{"formula": "BaLi2GeO4", "sg": "I-42m", "xc": "GGA-PBEsol", "theoretical lowest direct band-gap energy E_dir [eV]": 3.898}
{"formula": "Cu2CaO3", "sg": "Pmmn", "case": "biaxial ε∥ = +0.5%, (001) plane", "xc": "r2SCAN+D3(BJ)-ATM", "mean atomic volume [A^3/atom]": 12.0}
{"formula": "NiTa2Si2", "sg": "P4/mbm", "xc": "revTPSS", "mean atomic volume [A^3/atom]": 14.0}
{"formula": "C8H8BrNO2", "sg": "P21", "case": "external pressure of 2 GPa", "experiment": "C8H8BrNO2 (P21) at ambient pressure: volume 10.97 Å³/atom (296 K, diffraction)", "xc": "r2SCAN+D3(BJ)", "mean atomic volume [A^3/atom]": 9.2}
{"formula": "Al5PdY", "sg": "P4/mmm", "case": "uniaxially strained by +0.5% along [100]", "xc": "HISS+SOC", "density of states within about 0.2 eV of the Fermi energy [states/eV per atom]": 0.258}
{"formula": "CoV11", "sg": "Immm", "case": "uniaxially strained by -2.4% along [001]", "xc": "PBEsol+DMFT", "maximum long-time d-shell magnetic moment in the paramagnetic phase [Bohr magnetons]": 0.252, "max. d-shell μ_inst [Bohr magnetons]": 1.901, "QP mass enhancement": 1.295}
{"formula": "Ba3Al2Ge2", "sg": "Immm", "xc": "HSE", "θD from elastic constants [K]": 238.2}
{"formula": "Sc2MgSe2S2", "sg": "C2", "xc": "MACE-MPA-0+D3(BJ) (machine-learned potential)", "remark": "without LO-TO splitting", "ω_max(Γ) [1/cm]": 332}
{"formula": "SiH3BrClF", "sg": "Pnma", "xc": "DD-RSH-CAM", "theoretical lowest direct band-gap energy E_dir [eV]": 6.157}
{"formula": "NaClF", "sg": "I4/mmm", "case": "+0.8% biaxial strain in the (110) plane", "xc": "mBEEF", "mh* (harmonic average over directions) [m0]": 1.918}
{"formula": "TaNbFe", "sg": "Fmmm", "xc": "HSE", "density of states within about 0.2 eV of the Fermi energy [states/eV per atom]": 0.585}
{"formula": "Fe7PdPt4", "sg": "P-1", "xc": "GGA-PBEsol", "theoretical VBM–CBM gap [eV]": 0.00}